Simulation summary

Task: estimate the r²SCAN result for monoclinic Li5ReO6 [C2/m].
Answer: O2 release energy 6.21 eV per molecule and relative mass loss Δm/m0 for the first O2 release step 17.7 %

Q: What does r2SCAN+rVV10 give for monoclinic Cs3Fe4F12 [Cm]?
A: The ρ is 4.51 g/cm³ and the E_coh per atom is 4.40 eV atom⁻¹.

Task: estimate the r²SCAN result for orthorhombic Mn2Fe2Ge [Cmcm].
Answer: V/N 12.7 Å^3/atom

Q: What does r²SCAN give for tetragonal Cs2CuAlF6 [P4/mmm]?
A: The V/N is 16.5 Å^3/atom.

Q: What does GGA-PBE give for orthorhombic Li2MnH5 [Cmcm]?
A: The maximum local magnetic moment is 1.57 Bohr magnetons, the volume magnetization μ0M is 0.00 T, the abs((N_↑ − N_↓)/(N_↑ + N_↓)) at EF is 0.0 % and the energy of the lowest non-ferromagnetic order relative to the ferromagnetic state is -13 meV per magnetic atom.

Q: What does a Pourbaix diagram (r2SCAN+rVV10, with tabulated energies of ions and oxides) give for Ba3Yb2O5Br [P4/mmm] (pH: 7)?
A: The Pourbaix decomposition energy at pH 7 and 1.23 V is 0.83 eV atom⁻¹, the fraction of non-O, non-H atoms dissolved or released as gas at pH 7 and 1.23 V is 100 % and the volume of oxygen-bearing solid decomposition products relative to the original volume at 1.23 V and pH 7 is 0.0.

Q: What does r²SCAN give for KNa2NiO2 [I4/mmm]?
A: The V/N is 16.2 Å^3/atom.

Task: estimate the r2SCAN+U+rVV10 result for monoclinic FeO(OH)·H2O [Cm].
Answer: ρ 3.31 g/cm³ and decomposition energy (negative if stable) 110 meV atom⁻¹
Measurements on Fe(OH)3 (phase not stated) find a density of 3.12 g/cm³.

Q: What does r2SCAN+rVV10 give for TlTmTe2 [P63/mmc]?
A: The ΔHf is -1.18 eV atom⁻¹.

Q: What does r2SCAN+U+rVV10 give for RbCrI3 [P-1]?
A: The ρ is 4.28 g/cm³ and the decomposition energy (negative if stable) is 28 meV atom⁻¹.

Q: What does r²SCAN give for cubic Sr2AlOsO6 [Fm-3m]?
A: The V/N is 11.5 Å^3/atom.

Task: estimate the r²SCAN result for triclinic Co2F7 [P-1].
Answer: V/N 11.6 Å^3/atom

Task: estimate the r²SCAN result for hexagonal Pt2HfIn [P63/mmc].
Answer: V/N 18.5 Å^3/atom

Task: estimate the r2SCAN+U result for rhombohedral Sr7Ni2O12 [R32].
Answer: V/N 14.4 Å^3/atom

Task: estimate the r2SCAN+U result for triclinic Cs3Mn5O12 [P1].
Answer: ΔHf -1.81 eV atom⁻¹

Task: estimate the r2SCAN+U result for tetragonal Mg4Ni2U2O11 [P4/mmm].
Answer: ρ 6.08 g/cm³ and decomposition energy (negative if stable) 62 meV atom⁻¹

Task: estimate the r²SCAN result for cubic Ba2FeOsO6 [Fm-3m].
Answer: magnetic moment 0.00 μB/atom

Q: What does HSE give for rhombohedral Ba3Y4O9 [R32]?
A: The calculated direct band gap is 4.79 eV.
In the lab, Ba3Y4O9 (R3) shows a band gap of 5.59 eV (powder, diffuse reflectance).

Q: What does r2SCAN+rVV10 give for CsCaZnCl5 [C2/c]?
A: The εp of occupied Cs states is -5.51 eV and the energy gap from the top of the Cs p band up to the bottom of the Cl p band is 2.29 eV.

Q: What does r²SCAN give for tetragonal Sr2CuGa2O7 [P-421m]?
A: The magnetic moment is 0.00 μB/atom.

Q: What does GGA-PBE give for monoclinic Li2TiO3 [C2/c]?
A: The ρ is 2.86 g/cm³, the decomposition energy (negative if stable) is -53 meV atom⁻¹ and the E_coh per atom is 5.63 eV atom⁻¹.
In experiments on Li2TiO3 (β, C2/c), the density is 3.411 g/cm³ (ceramic, biphasic sample, nominal 90 mol% Li2TiO3 in Li4SiO4, XRD Rietveld refinement).

Q: What does r²SCAN give for triclinic KCaZr2F11 [P-1]?
A: The calculated direct band gap is 7.14 eV.

Q: What does r²SCAN give for U5ON3 [P21/m] (remark: the magnetic order is undecided)?
A: The magnetic moment is 0.00 μB/atom.

Task: estimate the r²SCAN result for monoclinic Li4Mg2Os2O9 [C2/m].
Answer: ΔHf -1.93 eV atom⁻¹

Q: What does GGA-PBE give for tetragonal CsPb2F5 [I4/mcm]?
A: The ρ is 6.09 g/cm³, the decomposition energy (negative if stable) is 47 meV atom⁻¹ and the E_coh per atom is 3.96 eV atom⁻¹.

Task: estimate the r2SCAN+U+rVV10 result for orthorhombic V2O3F [Pca21].
Answer: ρ 4.33 g/cm³ and decomposition energy (negative if stable) 64 meV atom⁻¹
Measurements on V2O3F (rutile, P42/mnm) find a density of 4.57 g/cm³ (X-ray density, X-ray cell).

Q: What does r²SCAN give for Zr2Te [P63/mmc]?
A: The ρ is 6.99 g/cm³, the decomposition energy (negative if stable) is 122 meV atom⁻¹, the E_coh per atom is 5.17 eV atom⁻¹ and the electronic DOS g(EF) is 0.43 per eV per atom.

Q: What does r²SCAN give for trigonal Lu2HfRe5Al [P-3m1]?
A: The ΔHf is -0.42 eV atom⁻¹.

Task: estimate the r²SCAN result for monoclinic IrMoO4 [P21].
Answer: ΔHf -1.50 eV atom⁻¹

Q: What does PBEsol+DMFT at 600 K give for Ac2CoMnO6 [Fm-3m] (double counting: following, kelvin: 600)?
A: The magnetic-ion PDOS normalized to the total DOS at the poorer DMFT gap edge (0 when the gap is absent or determined by a wide band) is 30 %.

Task: estimate the r2SCAN+U result for rhombohedral CoAuO2 [R-3m] (non-spin-polarized).
Answer: ΔHf -0.86 eV atom⁻¹

Task: estimate the GGA-PBE result for monoclinic La2SnO2S3 [C2/m].
Answer: V/N 23.3 Å^3/atom